Simulation summary

| Formula | Space group | System | Functional | Remark | Result | observed |
|---|---|---|---|---|---|---|
| ordered Hf0.5Zr0.5S2 | P2/m | - | r2SCAN meta-GGA | - | calculated lowest direct bandgap 1.198 eV | - |
| GaAl5N6 | P3m1 | neutral Al-on-Ga antisite, 48-atom cell, from the pure elements | GGA-PBEsol | - | formation enthalpy -1.8 eV | - |
| AgBiCrMoO8 | I-4 | - | GGA-PBEsol | - | E_form -1.6 eV atom⁻¹ | - |
| FeCo2Ni | P4/mmm | Al-for-Fe substitution (Al_Fe), 25% Al doping | GGA-PBEsol | - | lattice parameter along the a axis 3.471 angstrom; c 3.523 angstrom; avg. dopant–NN distance (12 neighbors) 2.487 angstrom; change in cell volume per atom 0.427 % | - |
| α-ZrSi | Pnma | (001) surface, 5.3 Å film | GGA-PBEsol | - | γ_surf 2.5 J/m2 | - |
| zirconium diphosphide | Pnma | vanadium-for-Zr substitution, 1 out of 8 | GGA-PBE | - | substitutional energy 2.3 eV | - |
| NbLi | Pm-3m | - | GGA-PBE | - | N(E) within ~0.4 eV of E_F 0.670 states/eV per atom | - |
| B4P3N | - | sheet | HSE06 hybrid DFT | - | IP 5.7 eV | - |
| Si2CSn | Cm | - | PET-OMAD-S (machine-learned potential) | - | E_form 0.4 eV atom⁻¹ | - |
| Ni2CuSn | Ama2 | - | r²SCAN+rVV10 | doubtful: it includes the strain energy of another functional's geometry | E_form -0.1 eV atom⁻¹ | - |
| α-bismuth selenide | - | two-dimensional crystal, layer count 1 | PBEsol+D3 | - | calculated lowest direct bandgap 1.213 eV | Bi2Se3 (tetradymite-type layered, R-3m): optical gap = 0.58 eV (few layers, film, 4 layers, optical absorption) |
| silver aluminum sulfide | P3m1 | (11-20) facet, 12.2 Å thin film | r2SCAN meta-GGA | doubtful: it includes the strain energy of another functional's geometry | γ_surf 0.4 J/m2 | - |
| Cs8BaPbBr12 | R-3 | - | GGA-PBE | - | volumetric mass density 3.825 g/cm^3; ⟨d_NN⟩ 3.350 angstrom; lattice parameter along the a axis 14.19 angstrom; c 17.67 angstrom; average distance between Pb and its 6 nearest neighbours 3.073 angstrom; average distance between Ba and its 6 nearest neighbours 3.198 angstrom | - |
| Sc4AlInN6 | Cm | - | PET-OMAD-S (machine-learned potential) | - | E_form -1.5 eV atom⁻¹ | - |
| L12 Fe3Pd | - | (111) facet, 8.5 Å thin film | vdW-DF | - | total magnetic moment per atom 2.1 Bohr magnetons per atom | - |
| BaFe2P2 | I4/mmm | (101) facet, 3.6 Å thin film | SevenNet-l3i5 (machine-learned potential) | - | γ_surf 1.2 J/m2 | - |
| KSnAs | P6_3mc | (10-10) facet, 3.6 Å thin film | DFT-LDA | doubtful: it includes the strain energy of another functional's geometry | γ_surf 0.5 J/m2 | - |
| ordered WS0.5Se1.5 | P3m1 | N-for-Se substitution (N_Se) (site 2 of 3), 1 out of 12 | optB88-vdW | doubtful: it includes the strain energy of another functional's geometry | substitutional energy 0.6 eV | - |
| vacancy-ordered double perovskite Rb2SnCl6 | Fm-3m | - | PET-OMat-S (machine-learned potential) | - | E_form -1.7 eV atom⁻¹ | formation enthalpy = -1529 kJ/mol (single crystal, 298 K) |
| CuPt-ordered Ga2AsSb | R3m | (11-20) surface, 6.3 Å film | revPBE | - | CBM depth below vacuum 4.4 eV | - |
| YMn2GeC | Cmcm | (100) facet, 7.4 Å thin film | GGA-PBEsol | - | total magnetic moment per atom 0.6 Bohr magnetons per atom | - |
| MoGeSi | P2_1/m | - | PET-OMat-S (machine-learned potential) | - | bulk modulus 164 GPa | - |
| NiAg | Pm-3m | (110) surface, 8.5 Å film | GGA-PBEsol | - | γ_surf 1.4 J/m2 | - |
| Cs3KPb2O6 | Pm | - | GGA-PBEsol | - | volume per atom 21 Å³ per atom | - |
| CdZnSSe | P3m1 | neutral Cd-on-Zn antisite defect (Cd_Zn) (next to 1 S and 3 Se), 32-atom supercell | GGA-PBE | - | average outward displacement of the defect's nearest neighbors 0.139 angstrom; max. displacement of host atoms 0.141 angstrom | - |
| Hf3S2Se2Te2 | - | As-for-Te substitution (As_Te) in a sheet, 1 out of 6 | GGA-PBEsol | doubtful | work function φ 5.3 eV | - |
| Hf2NbN3 | Cmcm | - | r²SCAN+rVV10 | doubtful | N(E) within ~0.4 eV of E_F 0.356 states/eV per atom | - |
| ScPb2TaO6 | Amm2 | In-for-Pb substitution (In_Pb), 1 out of 6 | DFT-LDA | doubtful: the moment doesn't fit the electron count, so bands are partly filled on this k-mesh | net magnetic moment of the simulation cell (spin only) 0.666 Bohr magnetons; largest local magnetic moment (spin contribution) 0.336 Bohr magnetons | - |
| ordered GaP0.25As0.75 | Pmm2 | neutral As-on-P antisite defect (As_P), vs. pure elements, 32 atoms/cell | r2SCAN meta-GGA | doubtful: it includes the strain energy of another functional's geometry | formation enthalpy 0.1 eV | - |
| Ni8MgMn3Sn4 | Pm-3m | - | SevenNet-0 (machine-learned potential) | - | highest zone-center phonon frequency of the computed cell 240.2 cm⁻¹; E_mix (ref. Ni2MnSn and Ni2MgSn, both Fm-3m) -5.737 meV/atom | - |
| antifluorite Mg2Ge | Fm-3m | (111) surface, 11.0 Å film | SCAN | doubtful: it includes the strain energy of another functional's geometry | γ_surf 0.7 J/m2 | - |
| FeCu | P4/mmm | - | PW91 | - | N(E) within ~0.4 eV of E_F 0.811 states/eV per atom; spin polarization ratio near the Fermi energy -60.72 %; VRH shear modulus G 53.13 GPa; Hill Young's modulus E_H 142.3 GPa; largest local magnetic moment (spin contribution) 2.741 Bohr magnetons; ν (Hill average) 0.339 | Fe0.5Cu0.5 (alloy, Fm-3m): ordered moment = 2.35 μB (for Fe, low-temperature saturation magnetization) |